DFT results

[DFT-HSE06] In2Se2S in Cm: calculated VBM–CBM gap = 1.60 eV
[r2SCANh] KZn4AsP2 in P4/mmm: calculated VBM–CBM gap = 1.14 eV
[DFT-PBE] Na2BeO2 in No. 72: calculated VBM–CBM gap = 3.52 eV
[DD-r2SCANH] KSc(C2O4)2·2H2O in No. 180: calculated VBM–CBM gap = 7.97 eV
[DFT-HSE06] TlCu2I3 in No. 63: calculated VBM–CBM gap = 2.88 eV
[DFT-PBE] NpPdAuGe2 in I-4m2: calculated VBM–CBM gap = 0.00 eV
[DFT-PBE] AgAuBr2 in No. 14: calculated VBM–CBM gap = 2.15 eV
[r2SCAN+rVV10] Co3FeSe8 in No. 148: calculated VBM–CBM gap = 0.00 eV
[r2SCAN+rVV10] Cd3AsI3 in No. 156: calculated VBM–CBM gap = 0.00 eV
[DFT-HSE06] Ba2BN2Br in R-3m: calculated VBM–CBM gap = 3.30 eV
[r2SCAN+U] LuFe4Hf3O12 in No. 11: calculated VBM–CBM gap = 0.82 eV
[DFT-HSE06] NaMg2PCl2 in No. 164: calculated VBM–CBM gap = 3.32 eV
[DFT-HSE06] Ba3BiAs in No. 148: calculated VBM–CBM gap = 1.04 eV
[DD-r2SCANH] KSiB3 in No. 166: calculated VBM–CBM gap = 3.36 eV
[DFT-r2SCAN] CsAu2Sb in No. 166: calculated VBM–CBM gap = 1.46 eV
[DFT-HSE06] NaAuS2 in No. 12: calculated VBM–CBM gap = 1.24 eV
[DFT-HSE06] BaPa2O6 in No. 164: calculated VBM–CBM gap = 4.89 eV
[DFT-HSE06] YCuS2 in No. 14: calculated VBM–CBM gap = 2.26 eV
[DFT-PBE] Ge3Sb4O12 in No. 146: calculated VBM–CBM gap = 4.09 eV
[HSEsol] Ga2TeS2 in No. 109: calculated VBM–CBM gap = 3.00 eV
[DFT-HSE06] KLiBe2As2 in P-3m1: calculated VBM–CBM gap = 1.96 eV
[DFT-HSE06] CsMn2P2 in I4/mmm: calculated VBM–CBM gap = 0.00 eV
[r2SCAN+rVV10] BaTb2NiO5 in No. 71 (remark: 4f levels left out): calculated VBM–CBM gap = 2.02 eV
[DFT-HSE06] Tl3PS6 in No. 1: calculated VBM–CBM gap = 2.61 eV
[DFT-HSE06] BiAuS2 in R-3m: calculated VBM–CBM gap = 0.35 eV
[DFT-HSE06] PbBiO2F in No. 31: calculated VBM–CBM gap = 3.09 eV
[DFT-r2SCAN] Na3YbF6 in R-3: calculated VBM–CBM gap = 1.24 eV
[DD-r2SCANH with spin-orbit coupling] AgBiS2 in R-3m: calculated VBM–CBM gap = 0.67 eV [experiment: AgBiS2 (alloy, Fm-3m): band gap 0.79 eV (photothermal deflection spectroscopy)]
[DFT-HSE06] BiSI in I41md: calculated VBM–CBM gap = 2.48 eV [experiment: BiSI (Pnma): band gap 1.5 eV (powder, room-temperature diffuse reflectance)]
[DFT-HSE06] LiAuCl2 in R-3m: calculated VBM–CBM gap = 3.97 eV
[GW (G₀W₀@HSE06)] Ge2SbTe2 in No. 160, start: HSE06: calculated VBM–CBM gap = 0.42 eV
[r2SCAN+U] LiFeO(AsO4) in No. 13: calculated VBM–CBM gap = 0.63 eV